First-principles data

r²SCAN predicts that a rock-salt strontia(210) slab (space group Fm-3m) (top layer SrO, then SrO, from the bulk band edges) has a VBM depth below vacuum of 4.0 eV.
HSE gives a fergusonite cerium niobate(010) slab (top layer 2 O, then Ce, from the bulk band edges) a VBM depth below vacuum of 5.7 eV.
HSE predicts that a barium platinate(10-10) slab (space group P6<sub>3</sub>mc) (top layer Ba, then O, from the bulk band edges) has a VBM depth below vacuum of 4.6 eV.
HSE predicts that the (101) surface of Sr5Sb3F (space group I4/mcm) (ending in half a plane of Sr over Sb, from the bulk band edges) has a VBM depth below vacuum of 2.3 eV.
HSE gives a La<sub>2</sub>Ti<sub>2</sub>SiO<sub>9</sub>(11-2) slab (space group C2/m) (top layer O, then O and 2 O, from the bulk band edges) a VBM depth below vacuum of 7.5 eV.
r2SCAN+U gives a TbCrTeO<sub>6</sub>(10-10) slab (space group P-31c) (top layer Cr (out of CrTe), then a half-occupied layer of O, a half-occupied layer of O, Te (out of CrTe) and Tb<sub>2</sub>O<sub>4</sub>, from the bulk band edges) (remark: 4f levels left out) a VBM depth below vacuum of 5.9 eV.
r²SCAN predicts that a stannite silver zinc tin sulfide(101) slab (top layer a half-occupied layer of Zn, then S, from the bulk band edges) has a VBM depth below vacuum of 5.7 eV.
r2SCAN+U predicts that a MnGe(BO<sub>3</sub>)<sub>2</sub>(10-14) slab (space group R-3) (top layer O, then O and B, from the bulk band edges) has a VBM depth below vacuum of 7.1 eV.
r²SCAN predicts that a CdZn<sub>3</sub>S<sub>4</sub>(110) slab (space group P-43m) (top layer CdZnS<sub>2</sub>, then S, from the bulk band edges) has a VBM depth below vacuum of 6.2 eV.
HSE predicts that the (1-10) surface of Cu2ZnSnSe3S (space group P1) (ending in CuSnSeS over CuSe, from the bulk band edges) has a VBM depth below vacuum of 5.5 eV.
HSE gives a rock-salt calcium sulphide(110) slab (top layer CaS, then CaS, from the bulk band edges) a VBM depth below vacuum of 5.5 eV.
r²SCAN predicts that the (010) surface of CaGeO3 wollastonite (space group P-1) (ending in Ge over CaO, from the bulk band edges) has a VBM depth below vacuum of 6.2 eV.
r²SCAN predicts that the (001) surface of SmCuS2 (space group P21/c) (ending in half a plane of S over Cu, from the bulk band edges) (remark: 4f levels left out) has a VBM depth below vacuum of 5.3 eV.
HSE gives an AuV<sub>2</sub>S<sub>4</sub>(010) slab (space group Imm2) (top layer a half-occupied layer of Au, then 2 S, from the bulk band edges) a VBM depth below vacuum of 5.0 eV.
r²SCAN gives a Ba<sub>2</sub>LaBiO<sub>6</sub>(100) slab (space group C2/m) (top layer 2 O, then LaBi, from the bulk band edges) a VBM depth below vacuum of 5.3 eV.
HSE predicts that a β-La<sub>2</sub>WO<sub>6</sub>(001) slab (space group P2<sub>1</sub>2<sub>1</sub>2<sub>1</sub>) (top layer O, then O and 2 O, from the bulk band edges) has a VBM depth below vacuum of 6.5 eV.
r2SCAN+rVV10 gives a Sr<sub>2</sub>ZnAsP(100) slab (space group Cmc2<sub>1</sub>) (top layer Sr<sub>2</sub>ZnAsP, then Sr<sub>2</sub>ZnAsP, from the bulk band edges) a VBM depth below vacuum of 3.6 eV.
HSE gives the (121) surface of Sr4Te3Se (space group P2/c) (ending in Sr4Te3Se over Sr4Te3Se, from the bulk band edges) a VBM depth below vacuum of 4.8 eV.
r2SCAN+rVV10 predicts that a CdZnTe<sub>2</sub>(101) slab (space group I-42d) (top layer a half-occupied layer of Te, then Zn, from the bulk band edges) has a VBM depth below vacuum of 5.9 eV.
Experiment gives ZnSnP2 (I-42d) an ionisation energy of 5.2 eV. r²SCAN gives a zinc tin phosphide(100) slab (space group P-4m2) (top layer a half-occupied layer of SnP, then ZnP, from the bulk band edges) a VBM depth below vacuum of 5.2 eV.
r2SCAN+rVV10 gives a barium hexathiohypodiphosphate(100) slab (space group P2<sub>1</sub>/c) (top layer S, then S and Ba, from the bulk band edges) a VBM depth below vacuum of 5.8 eV.
HSE predicts that an Ag<sub>2</sub>PdF<sub>6</sub>(001) slab (space group P4<sub>2</sub>/mnm) (top layer Ag, then 2 F, from the bulk band edges) has a VBM depth below vacuum of 7.0 eV.
HSE gives a K<sub>2</sub>PtTe<sub>2</sub>(001) slab (space group Immm) (top layer K, then PtTe<sub>2</sub>, from the bulk band edges) a VBM depth below vacuum of 2.7 eV.
r²SCAN gives an Y<sub>2</sub>Ag<sub>3</sub>BiS<sub>6</sub>(100) slab (space group C2/m) (top layer YAgS<sub>2</sub>, then YAgS<sub>2</sub>, from the bulk band edges) a VBM depth below vacuum of 4.9 eV.
r2SCAN+rVV10 gives a Zn<sub>5</sub>Te<sub>4</sub>Se(11-20) slab (space group P3m1) (top layer Zn<sub>5</sub>Te<sub>4</sub>Se, then Zn<sub>5</sub>Te<sub>4</sub>Se, from the bulk band edges) a VBM depth below vacuum of 5.2 eV.
HSE gives a Gd<sub>5</sub>Y<sub>11</sub>O<sub>24</sub>(001) slab (space group P1) (top layer O, then YO, O and Y<sub>2</sub>O, from the bulk band edges) a VBM depth below vacuum of 5.9 eV.
HSE predicts that the (102) surface of BaAgSeF (space group P4/nmm) (ending in AgF over Se, from the bulk band edges) has a VBM depth below vacuum of 4.6 eV.
r²SCAN gives a BST50(110) slab (space group I4mm) (top layer Ti<sub>2</sub>O<sub>4</sub>, then BaSrO<sub>2</sub>, from the bulk band edges) a VBM depth below vacuum of 6.6 eV.
HSE gives a distorted perovskite strontium hafnium sulfide(100) slab (top layer 2 S, then Sr, from the bulk band edges) a VBM depth below vacuum of 6.8 eV.
HSE gives the (001) surface of IrSbP (space group P21/c) (ending in Sb over P, from the bulk band edges) a VBM depth below vacuum of 5.2 eV.
r²SCAN gives a calcium pyrotantalate(110) slab (space group C2/m) (top layer O, then O and Ca, from the bulk band edges) a VBM depth below vacuum of 7.5 eV.
r2SCAN+rVV10 predicts that an AgGaTeSe(011) slab (space group I2<sub>1</sub>2<sub>1</sub>2<sub>1</sub>) (top layer Se, then Ga, from the bulk band edges) has a VBM depth below vacuum of 5.5 eV.